Calculated properties

| formula | symmetry | system | theory | theoretical smallest valence-to-conduction band gap at the same k-point [eV] | experiment |
|---|---|---|---|---|---|
| BaZnO2 | P3121 | - | DSH | 5.163 | - |
| KTaO3 | Pm-3m | +1% biaxial strain in the (110) plane, other dimensions held | HSEsol | 3.976 | unstrained KTaO3 (Pm-3m): smallest direct gap 4.35 eV (single crystal, spectroscopic ellipsometry) |
| Ga2AlB2P5 | R3m | -1% uniaxial strain along [0001] | TM | 0.887 | - |
| Ag2SnSe2Te | Cmc21 | at 1.5 GPa | PBE0-1/3 | 2.140 | - |